HSE06 hybrid DFT predicts that CsLiSO4 (lithium caesium sulphate) in Pnma, no. 62 has a calculated band gap of 6.98 eV. r2SCAN meta-GGA predicts that NaCl (common salt) has a length of lattice vector a of 5.619 Å. Measurements on it find a = 5.64 Å (cubic). optB86b-vdW predicts that GaAs (gallium monoarsenide) has an atomic volume of 23.2 Å³ per atom. In experiments on it, the volume is 22.59 Å³/atom (diffraction). r2SCAN+D4 predicts that fluorite-type AuGa2 has a length of lattice vector a of 6.071 Å. In experiments on AuGa2 (Fm-3m), a = 6.07 Å (fluorite type (C1)).